B2Ga2Al3As7 [R3m] was studied in HSE, where its theoretical band gap E_g equals 1.0 eV.
GaB2NAs2 [P3m1] was studied in HSE, where its theoretical band gap E_g equals 0.9 eV.
Al3InP2SbAs [Amm2] (at p = 1.5 GPa) was studied in HSE, where its theoretical band gap E_g equals 0.6 eV.
wurtzite MgSe [P6_3mc] was studied in RS-DDH, where its theoretical band gap E_g equals 4.2 eV. Experiment gives MgSe (zinc blende, F-43m) a band gap of 4.05 eV (300 K).
Within HSE, Ca2Sn2SiP [P4mm] (on the lattice of Ca2Sn2AsP) is found to have a theoretical band gap E_g of 0.0 eV.
Within HSE, SnIn2CaO6 [R3] is found to have a theoretical band gap E_g of 3.4 eV.
Within HSE, LaNa2O6I [R-3] (ε_biax = +2% in the (11-20) plane) is found to have a theoretical band gap E_g of 4.2 eV.
Within optB88-vdW, In4NSbPAs [Cm] (+1.5% [010] uniaxial strain) is found to have a theoretical band gap E_g of 0.0 eV.
Within HISS, TaSnSi2CGe3 [Cm] is found to have a theoretical band gap E_g of 0.0 eV.
CdPb3S3Se [R3m] was studied in HSE, where its theoretical band gap E_g equals 1.4 eV.
Cs2Al2Se3S [Pm] was studied in HSE, where its theoretical band gap E_g equals 3.8 eV.
RhPtO2 [R-3m] was studied in HSE12s, where its theoretical band gap E_g equals 0.0 eV.
Cd3HgS2Se2 [Pmm2] (using the HgMg3S2Se2 cell parameters) was studied in LDA, where its theoretical band gap E_g equals 0.3 eV.
Within DD-r2SCANH, Ba2FrF5 [I4/mmm] (using the FrPb2F5 cell parameters) is found to have a theoretical band gap E_g of 10.3 eV.
CsNaTeBr4Cl2 [C2] was studied in HSE12, where its theoretical band gap E_g equals 3.7 eV.
MnCo3Ga4 [P4/mmm] (+3% uniaxial strain along [001], other dimensions held) was studied in HISS, where its theoretical band gap E_g equals 0.0 eV.
Ru3TaGe2 [P4/mmm] was studied in HSE, where its theoretical band gap E_g equals 0.0 eV.
ScSe2 [C2/m] was studied in HSE03, where its theoretical band gap E_g equals 0.0 eV.
Within evGW0@r2SCAN, CdBa2B2O6 [C2/m] (+2% [010] uniaxial strain) is found to have a theoretical band gap E_g of 5.6 eV.
Within rev-vdW-DF2, HgPbS2 [P3m1] is found to have a theoretical band gap E_g of 0.5 eV.
FrNa4Br5 [Immm] was studied in PBEsol0, where its theoretical band gap E_g equals 5.4 eV.
Within SCAN+rVV10, CoRhFeSi [F-43m] is found to have a theoretical band gap E_g of 0.0 eV.
ordered Ba0.8Ca0.2Te [R-3m] was studied in HSE, where its theoretical band gap E_g equals 2.2 eV.
PdPt5 [P4/mmm] was studied in PBEsol+DMFT, where its theoretical band gap E_g equals 0.0 eV.
VRbI3 [P6_3/mmc] was studied in B3LYP (remark: not the ground state), where its theoretical band gap E_g equals 3.6 eV.
FeCo2Ga [Fm-3m] (-1.5% uniaxial strain along [111]) was studied in LDA, where its theoretical band gap E_g equals 0.0 eV. Measurements on unstrained FeCo2Ga (Fm-3m) find a band gap of 0 eV (metallic, no gap).
Within HSE, HgGa4Bi4Te [R3m] (on the lattice of HgGa4Sb4Te) is found to have a theoretical band gap E_g of 0.0 eV.
Within LDA, SnP [I4mm] is found to have a theoretical band gap E_g of 0.0 eV.
HgZn3STe3 [R3m] was studied in HSE, where its theoretical band gap E_g equals 0.6 eV.
GaInAg2F6 [C2/m] (using the Ag2AuGaF6 cell parameters) was studied in LDA, where its theoretical band gap E_g equals 0.7 eV.
Within RS-DDH, ordered Al0.5Sc0.5N [C2/m] (ε_biax = +3% in the (100) plane) is found to have a theoretical band gap E_g of 1.9 eV.
Within HSE06+D3, Te2P2Se [R-3m] is found to have a theoretical band gap E_g of 0.5 eV.